Computed values

1. LuPd3 (Pm-3m): PBE electronic DOS in a window of about ±0.2 eV centered on the Fermi energy 0.565 states/eV per atom, mean Fermi velocity ⟨v_F⟩ 4.153 10⁵ m/s, Hill shear modulus 58.65 GPa, VRH Young's modulus 153.7 GPa, C11 186.8 GPa, C12 109.0 GPa
2. Ba₂ZrNbO₆ (P4/mmm): MACE-MPA-0 (machine-learned potential) formation energy per atom -3.13 eV/atom
3. Ga₃AlO₆ (R3̄): revPBE calculated energy gap 3.07 eV; vs measured: Al0.5Ga1.5O3 (alloy, monoclinic beta, C2/m): band gap = 5.15 eV (film, XPS energy loss onset)
4. Ge3Si5C4 (P3m1), at 4.5 GPa: GFN1-xTB (tight binding) V/N 15.2 A^3/atom
5. ScGa3O6 (P-3m1): HSEsol calculated minimum direct band gap 3.693 eV
6. KFeHfF₇ (Cmcm): PBE+U lattice parameter a 6.676 Å, b lattice parameter 10.77 Å, c lattice constant 8.256 Å
7. TiMoC (P3m1), +1% uniaxial strain along [0001]: PBEsol V/N 12.4 A^3/atom
8. BaPbTi₂O₆ (P4/mmm): PBEsol V/N 12.3 A^3/atom
9. PbBi2SnO6 (R3): PBEsol (remark: doubtful: it includes the strain energy of another functional's geometry) formation energy per atom -1.30 eV/atom
10. titania-II: PBEsol static ε_r 65.8; vs measured: TiO2 (rutile, P42/mnm): static permittivity = 173 (single crystal, along the principal crystal axis)
11. BaFeCO₂ (P4/mmm): SevenNet-0 (machine-learned potential) K_0 114 GPa
12. MgHg₂S₃ (P3m1): PBEsol Hill shear modulus 16.33 GPa, VRH Young's modulus 44.84 GPa, C11 88.55 GPa, C12 49.54 GPa, C13 41.65 GPa
13. Ti₂NbMo₃ (Cmmm): PBEsol lattice parameter a 3.168 Å, b lattice parameter 4.572 Å, c lattice constant 13.01 Å, mass density 8.401 g cm⁻³, average nearest-neighbour interatomic distance 2.669 Å, distance from titanium to the closest atom in its first coordination shell 2.645 Å
14. PbCdTe₂ (C2/m): PBE distance from cadmium to the closest atom in its first coordination shell 3.071 Å, maximum distance from Cd to its first-shell neighbors 3.147 Å
15. TaTi₃Si₂Ge₂ (Pmmm): WC formation energy per atom -0.46 eV/atom
16. VMoSe₄ (P6̄m2): rev-vdW-DF2 largest single-site spin moment (m_max) 0.839 Bohr magnetons
17. AuCuCd₂Si₂ (F222): AM05 (remark: doubtful: it includes the strain energy of another functional's geometry) formation energy per atom 0.15 eV/atom
18. LiCdF₃ (Pm3̄m): SevenNet-0 (machine-learned potential) (remark: without LO-TO splitting) highest optical phonon frequency at Γ 437 cm^-1
19. NaNbO2S (P4/mmm): GW (G0W0 from PBEsol) calculated energy gap 1.60 eV
20. hafnium mononitride (P6₃/mmc): PBE electronic DOS in a window of about ±0.2 eV centered on the Fermi energy 0.355 states/eV per atom, mean Fermi velocity ⟨v_F⟩ 4.954 10⁵ m/s
21. yttrium oxyselenide (P3̄m1), -2% strain applied along the [0001] axis: PBE (remark: without LO-TO splitting) highest optical phonon frequency at Γ 453 cm^-1
22. HfZr₅N₆ (P6̄m2), biaxial ε_∥ = +2.4%, (101̄0) plane: r2SCAN c lattice constant 16.83 Å, mass density 8.017 g cm⁻³, average nearest-neighbour interatomic distance 2.279 Å, distance from hafnium to the closest atom in its first coordination shell 2.256 Å, maximum distance from Hf to its first-shell neighbors 2.311 Å, strain component in the direction normal to (101̄0) -1.227 %
23. Mn₂Te₃ (R3̄): PET-OMat-S (machine-learned potential) formation energy per atom -0.20 eV/atom
24. Ge₅Si₉ (C2): r2SCAN electron band mass 0.27 m0
25. SnGeSi2O8 (C2), +2% uniaxial strain along [100]: HSE06@PBE calculated minimum direct band gap 5.122 eV
26. MgMn₄O₈ (R3̄m), NM calculation: PBEsol lattice parameter a 5.406 Å, c lattice constant 15.21 Å, mass density 4.815 g cm⁻³, average nearest-neighbour interatomic distance 1.906 Å
27. Ag₅CuSn₂ (Pmm2): PBEsol (remark: doubtful: it includes the strain energy of another functional's geometry) formation energy per atom -0.01 eV/atom
28. Sb₂BiClI₂ (Pmc2₁): LDA formation energy per atom -0.42 eV/atom
29. B2 lithium auride: LAK electronic DOS in a window of about ±0.2 eV centered on the Fermi energy 0.201 states/eV per atom
30. low quartz (silicon dioxide), +1% (0001) biaxial strain, out-of-plane dimension fixed: HSE06@PBE calculated energy gap 7.73 eV; vs measured: unstrained SiO2 (quartz, P3121): band gap = 9.0 eV (approximate)
31. Li₃V₂SbO₆ (C2/m): PBE+U lattice parameter a 5.367 Å, b lattice parameter 9.318 Å, c lattice constant 5.255 Å, β (conventional cell) 109.9 degrees
32. SrCd₂Sb₂ (P3̄m1), +2.25% (101̄0) biaxial strain, out-of-plane dimension fixed: PBE average nearest-neighbour interatomic distance 3.035 Å, distance from antimony to the closest atom in its first coordination shell 2.932 Å, maximum distance from Sb to its first-shell neighbors 3.475 Å